Calculations on B1 LaSe with SevenNet-l3i5 (machine-learned potential) yield a cell volume per atom of 28.4 Å³/atom. Experiment gives LaSe (Fm-3m) a volume of 27.65 Å³/atom (diffraction). Calculations on Sc2BAlN4 in P4/mmm with GGA-PBEsol (remark: doubtful: the gap is so narrow that the bands may be crossed or inverted) yield a computed Eg^dir of 0.557 eV. With r2SCAN meta-GGA, we obtain for CsFeS2 in Immm (+3% biaxial strain in the (001) plane) a largest on-site spin moment of 3.366 μB. Calculations on PdNi3Si4 in Pm with GFN1-xTB (tight binding) (remark: doubtful: it relaxed to a cell whose proportions differ from the given one's by over 8%; without LO-TO splitting) yield a highest Γ-point phonon frequency of 323 cm-1. Calculations on ZrSn3S8 in R-3m (-1% uniaxial strain along [0001]) with GGA-PBE yield an average lateral strain of 0.193 %. Calculations on Cd4SnSeTe4 in P4mm with DFT-LDA (remark: doubtful: the cell's symmetry or starting geometry may have kept it from a lower structure) yield a cell volume per atom of 24.7 Å³/atom. Calculations on LaBiAl2O6 in P4/nbm with GGA-PBE yield a hole effective mass mh* harmonically averaged over directions of 1.039 m_e and an energy relative to the ordered I-42m structure of 3.717 meV atom⁻¹. Calculations on calcite-type ScBO3 with GGA-PBEsol yield a unit cell dimension a of 4.755 Å, a length of lattice vector c of 15.22 Å, a density of 3.469 g cm⁻³ and a mean NN distance of 1.529 Å. Experimentally, it has a = 4.76, c = 15.3 Å (G0_1 type) and a density of 3.45 g/cm³ (calcite type). Calculations on ordered W0.5Mo0.5 in Cmmm (+2% biaxial strain in the (001) plane) with GGA-PBE yield a unit cell dimension a of 3.236 Å, a cell parameter along the b axis of 4.582 Å, a length of lattice vector c of 13.22 Å, a density of 14.23 g cm⁻³, a mean NN distance of 2.729 Å and a smallest first-neighbour distance of molybdenum of 2.721 Å. Calculations on SiGe in Fm-3m (on the lattice of SiSn) with GGA-PBEsol (remark: without LO-TO splitting) yield a highest Γ-point phonon frequency of 86 cm-1. Experimentally, Si0.5Ge0.5 (diamond-type random alloy, Fd-3m) has a highest zone-centre phonon of 490 cm⁻¹ (film, 300 K, Raman scattering). With GGA-PBE, we obtain for Y2ZrN2S2 in P-6m2 a unit cell dimension a of 3.611 Å, a length of lattice vector c of 11.72 Å, a density of 4.534 g cm⁻³ and a mean NN distance of 2.461 Å. Calculations on Cs2LiCoF6 in R-3m (+2% biaxial strain in the (0001) plane) with HSE06 hybrid DFT yield a largest on-site spin moment of 3.236 μB. With DFT-LDA, we obtain for Ge3Sn in Fm-3m a formation energy per atom of 0.25 eV per atom. With GGA-PBE, we obtain for Ba2ScNbO6 in P4/mmm (+1% uniaxial strain along [110], other dimensions held) a strain energy of 1.102 meV atom⁻¹ and a σ (uniaxial, tension positive) of 2.700 GPa. With r²SCAN+D3(BJ), we obtain for ZrSSe in P2_1/m a cell volume per atom of 24.3 Å³/atom. Calculations on LaTl3 in Pm-3m (on the lattice of LaIn3) with SCAN yield a D(E) averaged from about 0.2 eV below to about 0.2 eV above EF of 0.488 states/eV per atom.